{"compound": "Y₂Tc₃Ru", "space_group": "No. 194", "method": "r2SCAN", "shear modulus [GPa]": 36.1, "Young's modulus [GPa]": 101}
{"compound": "CdTa₂N₄", "space_group": "No. 227", "method": "r2SCAN", "shear modulus [GPa]": 103, "Young's modulus [GPa]": 267}
{"compound": "Zn₆Sn₃P₈", "space_group": "No. 115", "method": "r2SCAN", "shear modulus [GPa]": 41, "Young's modulus [GPa]": 103}
{"compound": "Fe3GaSn2", "space_group": "P6/mmm", "method": "r2SCAN", "shear modulus [GPa]": 63, "Young's modulus [GPa]": 157}
{"compound": "Zr₃Nb₂", "space_group": "No. 166", "method": "r2SCAN", "shear modulus [GPa]": 24, "Young's modulus [GPa]": 66}
{"compound": "MoBSe₃", "space_group": "No. 164", "method": "r2SCAN+rVV10", "shear modulus [GPa]": 36, "Young's modulus [GPa]": 87}
{"compound": "NaBiFeTaO₆", "space_group": "No. 146", "method": "r2SCAN+U", "shear modulus [GPa]": 64, "Young's modulus [GPa]": 163}
{"compound": "Pb₄Bi₃", "space_group": "No. 176", "method": "r2SCAN+rVV10", "shear modulus [GPa]": 7, "Young's modulus [GPa]": 19}
{"compound": "MnSiP₅", "space_group": "No. 1", "method": "PBEsol", "shear modulus [GPa]": 109, "Young's modulus [GPa]": 260}
{"compound": "Co₃Ni", "space_group": "No. 221", "method": "r2SCAN", "shear modulus [GPa]": 87, "Young's modulus [GPa]": 230}
{"compound": "CoSn-type PtTl", "method": "r2SCAN", "shear modulus [GPa]": 40, "Young's modulus [GPa]": 107}
{"compound": "ordered K₀.₅Li₀.₅VSi₂O₆", "space_group": "No. 12", "method": "r2SCAN+U", "shear modulus [GPa]": 34, "Young's modulus [GPa]": 90}
{"compound": "GdAgTi2O6", "space_group": "Pmc21", "method": "r2SCAN", "shear modulus [GPa]": 70, "Young's modulus [GPa]": 185}
{"compound": "La₈NiRh₅", "space_group": "No. 82", "method": "r2SCAN", "shear modulus [GPa]": 16, "Young's modulus [GPa]": 44}
{"compound": "CdBe₂Te₃", "space_group": "No. 9", "method": "r2SCAN+rVV10", "shear modulus [GPa]": 29, "Young's modulus [GPa]": 73}
{"compound": "MgIn₂SiP₄", "space_group": "No. 82", "method": "r2SCAN+rVV10", "shear modulus [GPa]": 36, "Young's modulus [GPa]": 93}
{"compound": "Ni₃Zn₃Ge₄", "space_group": "No. 229", "method": "r2SCAN", "shear modulus [GPa]": 49, "Young's modulus [GPa]": 128}
{"compound": "VFe3", "space_group": "Fm-3m", "method": "r2SCAN", "shear modulus [GPa]": 89, "Young's modulus [GPa]": 224}
{"compound": "ordered InAs₀.₈₇₅P₀.₁₂₅", "space_group": "No. 216", "method": "r2SCAN+rVV10", "shear modulus [GPa]": 29, "Young's modulus [GPa]": 76}
{"compound": "pyrite-type magnesium fluoride", "method": "r2SCAN", "shear modulus [GPa]": 63, "Young's modulus [GPa]": 160, "experimental value": "MgF2 (P42/mnm): Young's modulus = 137 GPa; MgF2 (rutile, P42/mnm): shear modulus = 54.31 GPa (single crystal, 298 K, Hill average from single-crystal constants, ultrasonic pulse)"}
{"compound": "LiAsSeS", "space_group": "No. 9", "method": "r2SCAN+rVV10", "shear modulus [GPa]": 18, "Young's modulus [GPa]": 44}
{"compound": "Ni₂GaO₄", "space_group": "No. 227", "method": "r2SCAN", "shear modulus [GPa]": 53, "Young's modulus [GPa]": 148}
{"compound": "Ti₇GaC₈", "space_group": "No. 225", "method": "r2SCAN", "shear modulus [GPa]": 152, "Young's modulus [GPa]": 380}
{"compound": "MoN", "space_group": "P-6m2", "method": "r2SCAN", "shear modulus [GPa]": 218, "Young's modulus [GPa]": 547, "experimental value": "MoN (P63mc): shear modulus = 190 GPa (ultrasonic sound velocities)"}